DFT results

crystal  space group  method  theoretical smallest direct band-gap energy Eg,dir [eV]  measured
Ga3AlN4  Pm  HSE06  3.76  Ga3AlN4 (alloy, P63mc): band gap = 3.95 eV (film, 106 nm, 300 K, spectroscopic ellipsometry)